crystal; symmetry; experiment; method; result
orthorhombic K2NaInP2; Ibam, no. 72; -; HSE06; computed least direct gap 1.90 eV
tetragonal Ca2BCF3; P4/nbm, no. 125; -; HSE06; computed least direct gap 1.91 eV
orthorhombic Cs2Cu3InS4; C222, no. 21; -; r2SCAN; computed least direct gap 1.22 eV
rhombohedral CaAl2O(BO3)2; R32, no. 155; -; PBEsol; computed least direct gap 4.80 eV
K2NaAlF6; Fm-3m; -; HSE06; computed least direct gap 9.65 eV
LiGaGe-type LiZnSb; -; -; r2SCAN; computed least direct gap 0.80 eV
orthorhombic Zr(CO3)F2; Cmm2, no. 35; -; HSE06; "computed least direct gap 5.25 eV; density 3.15 g/cm³"
orthorhombic Na2MgSnTe4; Pmn21, no. 31; -; HSE06; "computed least direct gap 1.66 eV; computed band gap with spin-orbit coupling 1.52 eV"
orthorhombic SrVO3F; Pnma, no. 62; -; HSE06; computed least direct gap 4.55 eV
orthorhombic Zn4Se2I3Br; Pmm2, no. 25; -; HSE06+D3; "computed least direct gap 2.97 eV; density 5.14 g/cm³; energy above competing phases 8 meV/atom"
orthorhombic ZnIBr; P2221, no. 17; -; HSE06; computed least direct gap 3.79 eV
wurtzite GaSb; P63mc; GaSb (P63mc): band gap 0.84 eV (nanostructure, monochromated valence EELS onset); HSE06; computed least direct gap 0.74 eV